Simulation summary

non-SCC DFTB (tight binding) run on SiO2 (space group Pna21) finished: atomic volume = 13.9 Å³/atom [measured: SiO2 (P3221): volume 12.58 Å³/atom (298 K, diffraction)]
SCAN run on orthorhombic Li₂TaNbO₆ (space group Pmm2) (remark: doubtful: it includes the strain energy of another functional's geometry) finished: formation enthalpy = -2.84 eV atom⁻¹
DFT (r2SCAN) run on cubic dinickel silicide (space group Fm-3m) finished: formation enthalpy = -0.39 eV atom⁻¹ [measured: Ni2Si (Pnma): formation enthalpy -140.7 kJ/mol, or -0.4861 eV/atom (298 K)]
DFT-PBE run on trigonal Ga₂NAs (space group P3m1) finished: density of electronic states g(E) within roughly 0.4 eV on either side of the Fermi level = 0.102 states/eV per atom
DFT-PBE run on trigonal MgCd₂Cu₃O₆ (space group P3m1) finished: formation enthalpy = -0.94 eV atom⁻¹
WC run on hafnium disulfide, 2D slab finished: hole effective mass (harmonic mean over directions) = 0.237 m0
DFT-PBEsol run on IrCu (space group P-6m2) finished: Debye temperature from elastic constants = 348.5 K
SevenNet-0 (machine-learned potential) run on thortveitite-type magnesium pyroarsenate, +2% biaxial strain in the (001) plane finished: atomic volume = 12.6 Å³/atom [measured: unstrained Mg2As2O7 (C2/m): volume 11.77 Å³/atom (diffraction)]
SevenNet-l3i5 (machine-learned potential) run on tetragonal Ge₂STe (space group P4/mmm) finished: atomic volume = 24.0 Å³/atom
PET-OMAD-S (machine-learned potential) run on SnSi5Ge6 (space group Cm), +2.4% uniaxial strain along [100] finished: atomic volume = 22.6 Å³/atom
PW91 run on trigonal MgZnO₂ (space group P3m1), -0.5% biaxial strain in the (0001) plane finished: CBM effective mass = 0.26 m0
DFT-PBEsol run on orthorhombic bismuth tungstate (space group Cmce) finished: maximum first-shell bond length around oxygen = 2.362 Å
DFT-PBEsol run on monoclinic IrNi₃Si₄ (space group Cc), +0.8% uniaxial strain along [001] finished: calculated energy gap = 0.00 eV
DFT-PBE run on c-hafnium oxide, at 3 GPa finished: atomic volume = 10.9 Å³/atom [measured: HfO2 (Fm-3m) at ambient pressure: volume 11.15 Å³/atom (diffraction)]
DFT-PBE run on CaAl2HfO6 (space group Imm2) finished: CBM effective mass = 1.16 m0
TPSS run on IrRu (space group P4/mmm), on the lattice of IrMn finished: density of electronic states g(E) within roughly 0.4 eV on either side of the Fermi level = 0.818 states/eV per atom
DFT-PBE run on RuCoSi2 (space group P21), +3.6% shear strain between [010] and [100] finished: net magnetic moment μ = 0.17 Bohr magnetons per atom
AM05 run on CdMgS2 (space group R3m), +0.5% biaxial strain in the (0001) plane finished: calculated energy gap = 2.01 eV
DFT-PBE run on trigonal Mn₂ZnTe₃ (space group P-3m1) finished: density of electronic states g(E) within roughly 0.2 eV on either side of the Fermi level = 0.447 states/eV per atom, spin polarization ratio near the Fermi energy = 11.04 %, largest atomic spin magnetic moment = 4.173 Bohr magnetons
r2SCAN+D3(BJ) run on beta-tetraphosphorus pentasulfide, at 3 GPa finished: atomic volume = 20.0 Å³/atom [measured: P4S5 (P21/m) at ambient pressure: volume 23.20 Å³/atom (diffraction)]
DFT-PBE run on tetragonal Pb₂SSe (space group P4/mmm) finished: relative energy E_rel (reference: Pmmm structure) = 2.55 meV per atom
DFT-PBEsol run on Zr2CN (space group Pmmn) finished: density = 7.037 g/cm3, mean nearest-neighbor separation = 2.292 Å, unit-cell edge length a = 3.265 Å, b = 4.610 Å, c-axis lattice parameter = 6.536 Å, shortest interatomic distance involving Zr = 2.279 Å
rev-vdW-DF2 run on tetragonal MgCdSe₂ (space group P4mm) finished: formation enthalpy = -0.47 eV atom⁻¹
DFT-PBE run on monoclinic InGaAl₄N₆ (space group Cm) finished: atomic volume = 11.6 Å³/atom